Computed values

[DFT-LDA] Cd2SSe [P3m1]: calculated smallest direct gap = 0.765 eV
[PBEsol0] Mg₂STe [P3m1, #156], -1.2% biaxial strain in the (11-20) plane: calculated smallest direct gap = 2.910 eV
[HSE06@PBE] calcio-olivine (dicalcium silicate), -3% biaxial strain in the (001) plane: calculated smallest direct gap = 6.239 eV
[LDA (VWN)] MoSeTe [P6̄m2, #187]: calculated smallest direct gap = 0.715 eV
[revPBE] SnTiO₃ [Amm2, #38], at 5 GPa: calculated smallest direct gap = 1.712 eV
[HSE06@PBE] alpha-lithium aluminum hexahydride: calculated smallest direct gap = 4.936 eV
[HSE06@PBE] CaMg₂Bi₂ [P3̄m1, #164]: calculated smallest direct gap = 1.030 eV
[PBE0] HfPtSi [F4̄3m, #216], at 16 GPa: calculated smallest direct gap = 3.599 eV
[B3LYP] GaScN₂ [P3m1, #156]: calculated smallest direct gap = 3.119 eV
[r²SCAN0] vacancy-ordered double perovskite rubidium hexachlorostannate [Fm3̄m, #225]: calculated smallest direct gap = 4.866 eV [observed: optical gap 4.42 eV (powder, diffuse reflectance)]
[r2SCAN meta-GGA] PtPI, two-dimensional crystal, +1% biaxial strain in its plane: calculated smallest direct gap = 1.621 eV
[GW (G0W0 from PBEsol)] GaAlN₂ [P3m1, #156], on the lattice of InAlN2: calculated smallest direct gap = 2.760 eV
[DFT (PBE)] Pb₄ZrO₆ [R3̄c, #167], on the lattice of Ba4ZrO6: calculated smallest direct gap = 1.653 eV
[HSE06 hybrid DFT] AuCuSc₂O₄ [P6̄m2, #187], at 9 GPa: calculated smallest direct gap = 2.977 eV
[PBE+U] Pb2ZrTiO6 [Fm-3m], at 2.5 GPa: calculated smallest direct gap = 2.522 eV
[r2SCAN meta-GGA] barium monoferrite (BaFe₂S₄): calculated smallest direct gap = 1.498 eV